First-principles data

CsCoC4O4 (I-4) (-1.5% biaxial strain in the (001) plane) was studied in DD-r²SCANH, where its calculated smallest direct gap equals 6.829 eV.

Within DFT-r2SCAN, SnGe3Si10 (R3m) (+1% equibiaxial strain in (0001)) is found to have a mean atomic volume of 22 Å³ per atom.

MgGaAlSe2STe (P1) was studied in DFT-PBEsol (remark: doubtful), where its reciprocal of the direction-averaged inverse hole effective mass equals 0.459 m0.

In the lab, unstrained SiP2O7 (P21/c) shows a volume of 11.01 Å³/atom (diffraction). SiP2O7 (P63/m) (-1% biaxial strain in the (0001) plane) was studied in MACE-MPA-0 (machine-learned potential), where its mean atomic volume equals 12 Å³ per atom.